formula, space group, case, method, remark, average volume per atom [Å3/atom], experimental value
Ba2SrSi6, No. 148, -, TM, -, 23.9, -
InSn, No. 221, -, PET-MAD-S 1.6 (machine-learned potential), -, 26.4, -
Y2Ir2Cd, No. 71, -, r2SCAN, -, 21.4, -
ZrTiTa2Mo6, No. 38, (001)-plane biaxial strain: -0.5%, r2SCAN, -, 16.6, -
Sn5Si3C2, R3m, -, HSE03, -, 20.3, -
Zn2GeO4, No. 122, P = 9 GPa, r2SCAN, -, 11.1, Zn2GeO4 (R-3) at ambient pressure: volume 13.41 Å³/atom (diffraction)
Nb2Ta2CN3, No. 6, -, r2SCAN, -, 11.0, -
ordered Sn0.25Ge0.125Si0.625, No. 6, -, PET-MAD-S 1.6 (machine-learned potential), -, 23.9, -
SrSn, No. 63, -, HSE06, -, 34.9, volume 33.92 Å³/atom (diffraction)
LiZn2AlO4, No. 121, -, rMS-RPBEl, -, 11.4, -
Mn2FeSi, No. 216, -, HSE06, not the ground state; doubtful, 14.1, -
Ga2AlP3, No. 119, P = 6 GPa, GFN1-xTB (tight binding), -, 20.5, -
Zr2PdGe, No. 123, -, rev-vdW-DF2, -, 18.5, -
TaNi2B2, No. 139, -, r2SCAN, -, 9.6, -
Sr2Sc3InO8, Cm, -, vdW-DF3-opt1, -, 12.7, -
Pb2TiNbO6, P4/mmm, -, r2SCAN, -, 12.8, -
LuMoO4Br, No. 2, -1.6% uniaxial deformation along [001], HSE06, -, 17.2, -
YTiNi4Ga2, No. 187, -, r²SCAN+rVV10, -, 14.4, -
TiNiSi, P4/nmm, -, rMS-RPBEl, -, 13.3, TiNiSi (Pnma): volume 13.19 Å³/atom (diffraction)
MgLu2SiO6, I4/m, -, PBEsol, -, 9.9, -
Cu2O, No. 224, (110)-plane biaxial strain: +1%, PBEsol+U, -, 12.4, unstrained Cu2O (Pn-3m): volume 12.96 Å³/atom (diffraction)
V9Ti2Re, Cmmm, +1% biaxial strain in the (010) plane, PBEsol, -, 13.7, -
α-PbO2-type GeO2, -, -, rev-vdW-DF2, -, 9.6, GeO2 (P42/mnm): volume 9.21 Å³/atom (diffraction)
Al3P2Sb, No. 115, -, PET-MAD-S 1.6 (machine-learned potential), -, 23.2, -